Calculated properties

| formula | symmetry | system | theory | remark | result | lab value |
|---|---|---|---|---|---|---|
| MgHg4S5 | #119 | (100) face, 8.3 Å thin film | PBE+D3 | doubtful: it includes the strain energy of another functional's geometry | surface energy per unit area 0.54 J/m² | - |
| SnGeSe4 | #10 | - | vdW-DF-cx | - | V/N 25.1 Å³ per atom | - |
| GeSi2N4 | #11 | neutral Si vacancy (V_Si) (site 1 of 2), 28-atom supercell, elemental reference states | PBE+D3 | doubtful: it includes the strain energy of another functional's geometry | formation energy 11.36 eV | - |
| PbSnSSe | R3m | (11-20) surface, 6.3 Å film | DFT-PBEsol | - | IP 4.28 eV | - |
| VSn2MoO8 | #44 | - | LAK | - | density of states within about 0.4 eV of the Fermi energy 0.170 states/eV per atom; spin polarisation near the Fermi level 99.99 %; highest spin magnetic moment among all atomic sites 1.541 μ_B | - |
| molysite (FeCl3) | #148 | isolated sheet, 1L nanosheet | r2SCAN+rVV10 | not the ground state | IP 7.88 eV | - |
| antiperovskite Na3OBr | - | - | DFT-PBE | - | effective mass of electrons 0.30 m0 | - |
| PbGe | #216 | - | DFT-PBE | - | formation energy from the elements 0.25 eV/atom | - |
| MnNi3 | - | (111) surface slab, thickness ~8 Å, Pd replacing the outermost Ni atoms | WC | - | magnetic moment per atom 1.18 Bohr magnetons per atom | - |
| In5P3Sb2 | Cm | neutral Sb vacancy (site 2 of 2), 30-atom cell, from the pure elements | RPBE | doubtful: it includes the strain energy of another functional's geometry | formation energy 1.32 eV | - |
| MgZn3S3Se | #38 | - | DFT-PBE | - | formation energy from the elements -0.93 eV/atom | - |
| Al4PAs3 | #25 | - | PBE0 | - | calculated widest DOS gap near the Fermi level EF 2.723 eV; calculated energy gap between occupied and unoccupied states 2.723 eV | - |
| ReSSe | #164 | isolated sheet, thickness of 4 layers | PBE+D3(BJ) | - | mean nearest-neighbour (NN) spacing 2.437 Å; z_max − z_min of the atomic positions 22.53 Å; average interlayer spacing 6.331 Å | - |
| Sn3Ge5S4Se4 | #6 | isolated sheet, 1L nanosheet | r2SCAN+rVV10 | - | effective mass of electrons 0.29 m0 | - |
| Pb4SnS4Se | R3m | Sb substituting for Pb (site 3 of 4), 25% Sb | DFT-PBE | - | lattice parameter a 4.210 Å; lattice parameter c 52.36 Å; mean dopant-site bond length (CN = 6) 2.889 Å; relative change in volume per atom -1.679 % | - |
| LaGaSc2O6 | #146 | neutral Sc vacancy (V_Sc) (site 1 of 2), 40-atom supercell, elemental reference states | DFT-PBE | - | formation energy 11.87 eV | - |
| hexagonal GeO2 | - | (0001) face, 5.7 Å thin film | PBE+D3(BJ) | doubtful: it includes the strain energy of another functional's geometry | surface energy per unit area 1.75 J/m² | - |
| YCd2 | #191 | (11-20) face, 12.4 Å thin film | DFT-PBE | - | density of states within about 0.2 eV of the Fermi energy 0.987 states/eV per atom | - |
| Mg2AuAgZn2 | #187 | Zn-site Al (Al_Zn) (next to 3 Au), on 1 of 12 sublattice sites | DFT-PBEsol | - | density of states within about 0.4 eV of the Fermi energy 0.263 states/eV per atom | - |
| CsCl-type CsBr | Pm-3m | (110) surface, 9.0 Å film | PET-OMAD-S+D3(BJ) (machine-learned potential) | - | surface energy per unit area 0.31 J/m² | - |
| In5AlAs2Sb4 | #156 | Sb-site Si (Si_Sb) (site 3 of 4), on 1 of 16 sublattice sites | AM05 | - | calculated energy gap between occupied and unoccupied states 0.000 eV | - |
| PbSe | #63 | isolated sheet, thickness of 2 layers | rev-vdW-DF2 | - | mean nearest-neighbour (NN) spacing 2.835 Å; z_max − z_min of the atomic positions 8.843 Å; average interlayer spacing 6.000 Å | - |
| alpha′-Ga2S3 | #9 | S-site Br (Br_S) (site 3 of 3), on 1 of 18 sublattice sites | PBE+D3(BJ) | doubtful: it includes the strain energy of another functional's geometry | energy of substitution 0.98 eV | - |
| Ca3Ag3As2P | #190 | - | PET-OMat-S (machine-learned potential) | - | V/N 21.3 Å³ per atom | - |
| Al2TaNbN4O2 | #1 | neutral N vacancy (V_N) (site 4 of 4), 30-atom supercell | HSE06+D3(BJ) | - | calculated energy gap between occupied and unoccupied states 1.518 eV; total spin magnetic moment of the cell 1 μ_B; highest spin magnetic moment among all atomic sites 0.234 μ_B | - |
| WSeTe | #186 | isolated sheet, thickness of 2 layers | HSE06@PBE | doubtful | EA 4.15 eV | - |
| rock-salt LaP | Fm-3m | (001) surface, 12.1 Å film | DFT-PBE | - | surface energy per unit area 0.59 J/m² | - |
| LiSbTe2 | #164 | neutral Sb self-interstitial (Sb_i), 36-atom supercell, elemental reference states | DFT-PBEsol | doubtful | formation energy 2.19 eV | - |
| Ni2PAs | P-6m2 | - | DFT-r2SCAN | - | density of states within about 0.2 eV of the Fermi energy 0.417 states/eV per atom; average vF 6.228 10⁵ m/s | - |
| AlNbO4 | #65 | (010) face, 9.7 Å thin film | HSE06@PBE | - | calculated minimum direct band gap 3.494 eV | - |
| β-cristobalite SiO2 | #122 | O-site F (F_O), on 1 of 16 sublattice sites | PBEsol+D3(BJ) | - | total spin magnetic moment of the cell 0.994 μ_B; highest spin magnetic moment among all atomic sites 0.153 μ_B | - |
| MnS2 | Fd-3m | - | SevenNet-0 (machine-learned potential) | - | V/N 18.9 Å³ per atom | MnS2 (Pa-3): volume = 18.76 Å³/atom (diffraction) |